Simulation summary

* SnPb2SeTe2 [P3m1], neutral Te self-interstitial (Te_i), 24-atom cell: DFT-HSE06 calculated largest energy gap near the Fermi level 0.339 eV, calculated energy separation between the highest filled and lowest empty states 0.339 eV
* Al5Ga3P6As2 [Pm], neutral Al-site vacancy (VAl) (site 2 of 5), 32-atom cell: mBEEF calculated largest energy gap near the Fermi level 1.785 eV, calculated energy separation between the highest filled and lowest empty states 0.000 eV
* hexagonal gallium telluride [P63/mmc]: r²SCAN+D3(BJ) calculated largest energy gap near the Fermi level 0.558 eV, calculated energy separation between the highest filled and lowest empty states 0.558 eV [experimental value: GaTe (P63/mmc): smallest direct gap = 1.45 eV (film, optical transmission)]
* wolframite-type MgMoO4 [P2/c], As substituting for Mo, 1 in 4: DFT-r2SCAN calculated largest energy gap near the Fermi level 2.255 eV, calculated energy separation between the highest filled and lowest empty states 0.229 eV [experimental value: undoped MgMoO4 (C2/m): band gap = 4.97 eV (single crystal, optical absorption edge)]
* AlGa2BAs4 [P-42m]: DFT-PBEsol calculated largest energy gap near the Fermi level 0.529 eV, calculated energy separation between the highest filled and lowest empty states 0.529 eV
* H6CoN2Cl2 [Imma], neutral N on the Cl site (NCl), 44-atom cell: DFT-PBEsol calculated largest energy gap near the Fermi level 0.455 eV, calculated energy separation between the highest filled and lowest empty states 0.455 eV
* Rh5Nb4As5 [I-4], Sb replacing As (SbAs) (8-fold site), 1 in 15: DFT-HSE06 calculated largest energy gap near the Fermi level 1.442 eV, calculated energy separation between the highest filled and lowest empty states 1.442 eV
* hexagonal mercuric oxide: vdW-DF-cx calculated largest energy gap near the Fermi level 1.218 eV, calculated energy separation between the highest filled and lowest empty states 1.218 eV [experimental value: HgO (Pnma): band gap = 1.9 eV (powder)]